Compound & Space group & System & measured & Functional & Remark & Result \\
\hline
BiAgLiAsO6 & R3, No. 146 & - & - & DFT-r2SCAN & - & highest zone-centre vibration of the computed cell 654.6 cm⁻¹ \\
ThAg2K2S4 & C2/m, No. 12 & - & - & MS1 & - & theoretical band gap 1.89 eV \\
InPd2Mn & Fm-3m, No. 225 & at a pressure of 2.5 GPa & - & rMS-RPBEl & - & volume 15.9 Å³ per atom \\
wurtzite InAs & - & -4.5% biaxial strain parallel to (0001) & InAs (wurtzite, P63mc): band gap 0.44 eV (nanostructure, 300 K, polarized photocurrent spectroscopy) & DFT-HSE06 & - & theoretical smallest direct gap 0.423 eV \\
InS & Pnnm, No. 58 & -3.6% biaxial strain parallel to (100) & unstrained InS (Pnnm): smallest direct gap 2.45 eV (single crystal, 290 K, electroreflectance) & DFT (LDA) & doubtful: the result may owe much to the strain of another method's geometry & theoretical smallest direct gap 1.814 eV \\
Re2N & P63/mmc, No. 194 & - & - & DFT-HSE06 & - & theoretical band gap 0.00 eV \\
Ag2NaCsTe2 & P-3m1, No. 164 & - & - & DFT-HSE06 & - & theoretical band gap 1.35 eV \\
IrLiRb2Br6 & P-3m1, No. 164 & - & - & vdW-DF2 & - & formation energy -1.45 eV per atom \\
Ag2CoSn & P63/mmc & - & - & DFT-HSE06 & doubtful: the run may have ended in a false, metastable or unconverged electronic or spin state; without LO-TO splitting & highest zone-center phonon frequency 214 cm⁻¹ \\
Mg2Hg3STe4 & R3m & - & - & DFT-PBEsol & without LO-TO splitting & highest zone-center phonon frequency 263 cm⁻¹ \\
Th2N2Se & P-3m1 & - & - & mBEEF & - & formation energy -2.07 eV per atom \\
ZnMg3O4 & C2/m, No. 12 & +0.75% biaxial strain parallel to (100) & - & PET-OMAD-S (machine-learned potential) & - & energy relative to the unstrained cell 1.246 meV/atom; mean in-plane stress, positive in tension 2.787 GPa \\
CuRhAg4 & I422, No. 97 & - & - & DFT-r2SCAN & - & lowest optical phonon at the zone centre (negative if imaginary) 41.93 cm⁻¹ \\
V2CSe2 & R-3m, No. 166 & - & - & HSE06+D3(BJ) & without LO-TO splitting & highest zone-center phonon frequency 658 cm⁻¹ \\
PtPdRu2O8 & Immm, No. 71 & - & - & OFR2 & - & density of states within about 0.4 eV of the Fermi level 0.600 states/eV per atom \\
chalcopyrite AgAlSe2 & I-42d & -1% uniaxial strain along [001] & unstrained AgAlSe2 (I-42d): band gap 2.55 eV & DFT-r2SCAN & - & theoretical band gap 1.79 eV \\
AuCoP & F-43m & - & - & DFT-PBEsol & - & theoretical band gap 0.00 eV \\
WSSe & P-3m1, No. 164 & -0.8% biaxial strain parallel to (0001) & WSSe (P3m1): optical gap 1.89 eV (film, 1 layer, 4 K, reflectance contrast and photoluminescence) & r²SCAN+D3(BJ) & - & theoretical band gap 1.00 eV \\
Al3GaGd & I4mm, No. 107 & - & - & DFT-PBEsol & - & bulk modulus 77 GPa \\
Sn3MgSe4 & Cmmm, No. 65 & - & - & PET-OMat-S (machine-learned potential) & - & volume 26.3 Å³ per atom \\
MoO2I2 & C2/c, No. 15 & at a pressure of 2 GPa & - & r²SCAN+rVV10 & - & density of states within about 0.2 eV of the Fermi level 0.130 states/eV per atom \\
TiSe & P63/mmc, No. 194 & -0.5% uniaxial strain parallel to [0001] & - & DFT-PBEsol & - & density of states within about 0.2 eV of the Fermi level 0.572 states/eV per atom; mean Fermi velocity 2.472 10⁵ m/s; energy relative to the unstrained cell 0.346 meV/atom; uniaxial stress, positive in tension -1.011 GPa \\
Lu3Se2SF3 & R32, No. 155 & - & - & PET-MAD-S 1.6+D3(BJ) (machine-learned potential) & - & lowest optical phonon at the zone centre (negative if imaginary) 79.13 cm⁻¹ \\
chalcopyrite-type SnZnSb2 & - & +2.4% biaxial strain parallel to (001) & - & DFT (LDA) & - & energy relative to the unstrained cell 7.600 meV/atom; mean in-plane stress, positive in tension 1.683 GPa \\